Pb2Mn2CrO9 (P-1): theory against experiment

Volume
- calculated, r²SCAN+U: 13.12 Å³/atom
- experiment: 12.99 Å³/atom (diffraction)